Calculated properties

Si7C in P-43m by PET-OMat-S (machine-learned potential) -> average volume per atom 17.5 Å3/atom
Zn2MgO3 in P3m1, neutral O vacancy defect (site 5 of 6), 36-atom simulation cell, with respect to the elemental phases by SevenNet-l3i5+D3(BJ) (machine-learned potential) -> formation enthalpy 4.58 eV
Ge3SSeTe in P3m1, neutral Se vacancy defect, 24-atom simulation cell, with respect to the elemental phases by MACE-MPA-0 (machine-learned potential) -> formation enthalpy 1.62 eV
BN in Fmm2, two-dimensional (2D) nanosheet, 4L by rev-vdW-DF2 -> electron affinity (EA) 2.21 eV; vs measured: BN (cubic, F-43m): electron affinity -0.3 eV
Ni2FeBi3S8 in R-3m by DFT-PBE (remark: doubtful) -> net magnetization 0.08 μB per atom
ZnMg4HgS4Se2 in Cm, Bi atom occupying a S lattice site (site 1 of 4), site fraction 1/8 by DFT (LDA) (remark: doubtful: the moment doesn't fit the electron count, so bands are partly filled on this k-mesh) -> calculated width of the largest electronic gap close to EF 0.573 eV, calculated energy gap between occupied and unoccupied states 0.000 eV
trigonal Te in P3221, (10-11) surface, 8.5 Å film by revPBE (remark: doubtful: it includes the strain energy of another functional's geometry) -> surface energy γ 0.14 J/m^2
InBP2 in P3m1, neutral B-on-P antisite (3-fold site), 36-atom supercell by DFT-r2SCAN -> mean outward displacement of first-shell atoms from the defect site -0.249 Å, maximum host-atom displacement 0.341 Å
NbScSe4 in P2/m by rVV10 -> DOS within ~0.2 eV of EF 0.218 states/eV per atom
In3Ru in P4_2/mnm, (001) surface, 7.2 Å thick layer by DFT-PBEsol -> surface energy γ 1.48 J/m^2
RhGe in Pnma by DFT-PBEsol -> average volume per atom 14.9 Å3/atom; vs measured: volume 15.01 Å³/atom (diffraction)
β-Ga2O3 in C2/m, (100) surface, 17.9 Å thick layer by PW91 -> calculated smallest direct gap 2.192 eV; vs measured: bulk Ga2O3 (β, C2/m): smallest direct gap 4.9 eV (ARPES)
Sn2Cd2Ni3 in C2/m, (001) surface, 9.8 Å thick layer by PET-OMat-S (machine-learned potential) -> surface energy γ 0.77 J/m^2
MoO3 in P6/mmm by DFT-HSE06 -> calculated energy gap 0.79 eV; vs measured: MoO3 (orthorhombic layered, Pnma): band gap 3.0 eV
Mo3TiCN3 in P3m1 by DFT (LDA) -> DOS within ~0.4 eV of EF 0.454 states/eV per atom
Zr3Hg in Pm-3n, neutral N interstitial, 32-atom cell by DFT-PBEsol -> DOS within ~0.4 eV of EF 0.807 states/eV per atom
AlInO3 in R-3c by DFT-PBE -> mean high-frequency relative permittivity 4.055, direction-averaged n(0) 2.014
rutile MgF2 in P4_2/mnm, (001) surface, 10.7 Å thick layer by DFT-r2SCAN (remark: doubtful: it includes the strain energy of another functional's geometry) -> surface energy γ 1.18 J/m^2
B4P3N in P-43m, Se atom occupying a P lattice site, site fraction 1/12 by DFT-PBE -> substitutional energy 2.29 eV
NbLiF6 in R-3, -2% biaxial strain in the (0001) plane ({111} of the parent cubic lattice) by PW91 -> calculated width of the largest electronic gap close to EF 5.312 eV, calculated energy gap between occupied and unoccupied states 5.312 eV
ordered WGe0.5Si0.5 in P-6m2, (11-20) surface, 4.7 Å thick layer by DFT-PBEsol -> surface energy γ 2.18 J/m^2
MgGaInO4 in R3m, (11-20) surface, 8.4 Å thick layer by PBE0 -> calculated energy gap 4.09 eV
CuCo2 in P2/m by MEAM (force field) (remark: without LO-TO splitting) -> maximum zone-center phonon frequency (no LO-TO splitting) 245 1/cm
ordered Mg0.2Zn0.8O in C2/m, (100) surface, 17.4 Å thick layer by r²SCAN+D4 (remark: doubtful: the gap is so narrow that the bands may be crossed or inverted) -> calculated smallest direct gap 0.142 eV; vs measured: Mg0.2Zn0.8O (alloy, Fm-3m): smallest direct gap 4.73 eV (film, abstract says band gap)